Calculated properties

Compound  Symmetry  Case  Theory  Remark  Result  experiment
W₂Mo  P3̄m1, No. 164  ε_biax = -0.75% in the (0001) plane  PET-MAD-S 1.6 (machine-learned potential)  -  energy relative to the unstrained cell 2.181 meV/atom; mean in-plane stress, positive in tension -2.948 GPa  -
Ta3Nb2C5  R-3m  -  RPBE  -  density of states within about 0.2 eV of the Fermi level 0.326 states/eV per atom  -
Bi₄S₃Se₃  -  nanosheet  SCAN  -  calculated smallest direct gap 1.389 eV  -
Er₂Cr₃Ge  Ama2, No. 40  -  PBE  -  lattice constant a 8.761 Å; lattice constant b 9.168 Å; lattice constant c 5.238 Å  -
NaLaZr₂O₆  Imm2, No. 44  -  PBE  doubtful: it includes the strain energy of another functional's geometry  energy relative to the P4/mmm structure -27.04 meV/atom  -
InSe  -  sheet  HSE06@PBE  -  electron affinity 4.01 eV  -
NbVO4  Cmmm  -  revTPSS  -  net moment 0.33 μB per atom  -
hexagonal Ag₂O  -  ε_biax = +4.5% in the (0001) plane  PBEsol  -  volume 14.1 Å³ per atom  unstrained Ag2O (Pn-3m): volume = 17.98 Å³/atom (diffraction)
PbSe  P6₃/mmc, No. 194  -  HSE06  -  calculated smallest direct gap 1.761 eV  PbSe (rocksalt, Fm-3m): smallest direct gap = 0.29 eV (300 K)
Ge₄SSe₂Te  Pm, No. 6  under uniaxial strain of +1.5% in the [100] direction, other dimensions fixed  SCAN  -  calculated smallest direct gap 1.016 eV  -
Ga₂TeSe  P6̄m2, No. 187  under 1 GPa  PBE+D3(BJ)  -  change in volume -3.187 %  -
BaMnZn₂  P4/mmm, No. 123  spins antiparallel between neighbouring (110) planes  PBE  -  density 6.013 g/cm³; mean distance to the nearest neighbour 2.848 Å  -
GeO₂  P4₂/mnm, No. 136  lattice fixed to that of TiO₂  GW (G0W0 from PBE)  -  calculated smallest direct gap 2.194 eV  unstrained GeO2 (rutile, P42/mnm): band gap = 4.68 eV (10 K, optical absorption)
RhAl₂  P4/mmm, No. 123  -  LDA  -  density of states within about 0.2 eV of the Fermi level 0.407 states/eV per atom; mean Fermi velocity 7.393 10⁵ m/s  -
Hf₂ZrO₆  Immm, No. 71  -  PBE  -  calculated band gap 3.51 eV  -
Cu₂PbGeSe₄  I4̄, No. 82  -4.5% equibiaxial strain in (001), other strain components zero  PBE  -  mean distance to the nearest neighbour 2.454 Å; shortest distance from Cu to its first shell of neighbours 2.393 Å; longest distance from Cu to its first shell of neighbours 2.405 Å  -
TaVNb₂S₈  -  nanosheet, isotropic in-plane strain of +2.4%  CHGNet 0.3.0 (machine-learned potential)  -  energy relative to the unstrained cell 6.492 meV/atom; mean in-plane stress, positive in tension 1.323 N/m  -
TaWMo  Fmm2  +1.5% uniaxial strain along [100]  PBE  -  volume 16.7 Å³ per atom  -
hexagonal Gd₂O₃  -  +1% equibiaxial strain in (0001), other strain components zero  rigid-ion Morse (force field)  -  energy relative to the unstrained cell 2.603 meV/atom; mean in-plane stress, positive in tension 2.698 GPa  -
AlB2-type ScB₂  P6/mmm, No. 191  under uniaxial strain of +2% in the [112̄0] direction  PBEsol  -  density of states within about 0.2 eV of the Fermi level 0.305 states/eV per atom; mean Fermi velocity 6.021 10⁵ m/s; energy relative to the unstrained cell 5.881 meV/atom; uniaxial stress, positive in tension 9.624 GPa  -
Ta3NbN4O4  Cm  -3% biaxial strain in the (100) plane  PBE  -  volume 13.4 Å³ per atom  -
KLiNb2O6  R3  -  r²SCAN  doubtful  hole mass (harmonic mean over directions) 2.708 m_e  -
Pb₂TiSnO₆  Pmm2, No. 25  under 8 GPa  PBEsol  -  hole mass (harmonic mean over directions) 0.508 m_e  -
FeSb₂  Pnnm, No. 58  -  PBEsol  doubtful  density of states within about 0.2 eV of the Fermi level 0.490 states/eV per atom  -
Hg₂SeTe  P4̄m2, No. 115  under +5.4% shear between [110] and [001]  PBEsol  -  lowest optical phonon at the zone centre (negative if imaginary) 16.72 cm⁻¹  -
HfV₄N₅  I4/m, No. 87  -  PET-OMat-S (machine-learned potential)  -  shear modulus (Hill average) 144.8 GPa; Young's modulus (Hill average) 364.9 GPa; elastic constant C11 457.6 GPa; elastic constant C12 133.0 GPa; elastic constant C13 117.9 GPa; elastic constant C33 650.9 GPa  -
TiSSe  -  sheet, +2.4% uniaxial strain in its plane, at right angles to a shortest lattice vector, other dimensions held  LDA+SOC  doubtful  density of states within about 0.2 eV of the Fermi level 0.199 states/eV per atom  -
Ba₃SnS₅  I4/mcm, No. 140  -  PBEsol  -  lattice constant a 8.358 Å; lattice constant c 14.37 Å; density 4.572 g/cm³; mean distance to the nearest neighbour 2.723 Å; shortest distance from Sn to its first shell of neighbours 2.363 Å; longest distance from Sn to its first shell of neighbours 2.363 Å  -
AuCoSe₂  R3m, No. 160  -  MACE-MPA-0 (machine-learned potential)  -  lowest optical phonon at the zone centre (negative if imaginary) 32.03 cm⁻¹  -
spinel MgGa2O4  Fd-3m  +3% biaxial strain in the (001) plane  revPBE  -  calculated smallest direct gap 2.682 eV  -
PdNi  R-3m  -0.75% biaxial strain in the (0001) plane  PBEsol  -  volume 12.6 Å³ per atom  -
Pd₂Ru₂GeSi  P6̄m2, No. 187  -  LDA  -  volume 13.4 Å³ per atom  -